NiP3 (space group Im-3) / revPBE / mean atomic volume 15.2 Å³/atom [experiment: volume = 14.92 Å³/atom (diffraction)]
S10Sn4Ta (space group P-3m1, No. 164), [1-100] axis strained uniaxially by -0.8% / rVV10 / mean atomic volume 22.8 Å³/atom
zirconium triselenide (ZrSe3) (space group P21/m, No. 11), [010] axis strained uniaxially by +1% / r2SCAN+D3(BJ) / mean atomic volume 24.1 Å³/atom [experiment: unstrained ZrSe3 (P21/m): volume = 23.89 Å³/atom (diffraction)]
LiAuO (space group Fddd), -2.25% uniaxial strain along [100] / DFT (PBE) / mean atomic volume 13.3 Å³/atom
Al2InSb3 (space group P3m1, No. 156) / DFT (PBEsol) / mean atomic volume 31.0 Å³/atom
gray antimony (Sb), +2% biaxial strain parallel to (0001) / DFT (PBE) / mean atomic volume 32.4 Å³/atom [experiment: unstrained Sb (R-3m): volume = 30.14 Å³/atom (diffraction)]
As2OsPb (space group R3m, No. 160), under 4 GPa / BLYP / mean atomic volume 27.1 Å³/atom
B2 HfRu (space group Pm-3m, No. 221) / r2SCAN meta-GGA / mean atomic volume 16.8 Å³/atom [experiment: volume = 16.77 Å³/atom (diffraction)]
CuNaO (space group I4/mmm, No. 139) / PBEsol+U / mean atomic volume 14.9 Å³/atom [experiment: volume = 15.27 Å³/atom (diffraction)]
Ag2Ge2Sr (space group I4/mmm, No. 139) / DFT (PBEsol) / mean atomic volume 20.8 Å³/atom [experiment: volume = 21.49 Å³/atom (diffraction)]
potassium hexafluorohafnate (K2HfF6) (space group C2/c, No. 15), +1% biaxial strain parallel to (001) / PET-OMAD-S (machine-learned potential) / mean atomic volume 14.4 Å³/atom
zirconium silicon telluride (ZrSiTe) (space group P4/nmm, No. 129) / DFT (PBE) / mean atomic volume 22.9 Å³/atom [experiment: volume = 21.58 Å³/atom (diffraction)]
ordered In0.8Ga0.2Bi (space group R3m, No. 160), +2.25% biaxial strain parallel to (0001) / PET-MAD-S 1.6 (machine-learned potential) / mean atomic volume 38.4 Å³/atom
HfSSe (space group P3m1, No. 156) / MACE-MPA-0+D3(BJ) (machine-learned potential) / mean atomic volume 22.7 Å³/atom
NbMoCN (space group P3m1) / r2SCAN meta-GGA / mean atomic volume 10.8 Å³/atom
AlGaP2S8 (space group C2, No. 5) / r2SCAN meta-GGA / mean atomic volume 22.7 Å³/atom
SnGeO4 (space group Pnc2), +1.5% biaxial strain in the (001) plane / PET-MAD-S 1.6+D3(BJ) (machine-learned potential) / mean atomic volume 10.6 Å³/atom
ZrMoN2 (space group P-3m1), +0.5% biaxial strain in the (0001) plane / SevenNet-0 (machine-learned potential) / mean atomic volume 11.0 Å³/atom
cubic Laves phase CaPd2 / r2SCAN meta-GGA / mean atomic volume 18.9 Å³/atom
In3GaP4 (space group P-43m) / PET-MAD-S 1.6 (machine-learned potential) / mean atomic volume 24.2 Å³/atom
InTe3Y (space group Cc, No. 9) / DFT (PBE) / mean atomic volume 37.5 Å³/atom
Na2Au (space group I4/mcm) / AM05 / mean atomic volume 25.0 Å³/atom [experiment: volume = 25.31 Å³/atom (diffraction)]
aluminum antimonide (AlSb) (space group P4/mmm, No. 123) / DFT (PBEsol) / mean atomic volume 22.1 Å³/atom [experiment: AlSb (F-43m): volume = 28.86 Å³/atom (diffraction)]
Ni2RuSi4W (space group Pm, No. 6), under 6 GPa / MACE-MPA-0 (machine-learned potential) / mean atomic volume 13.0 Å³/atom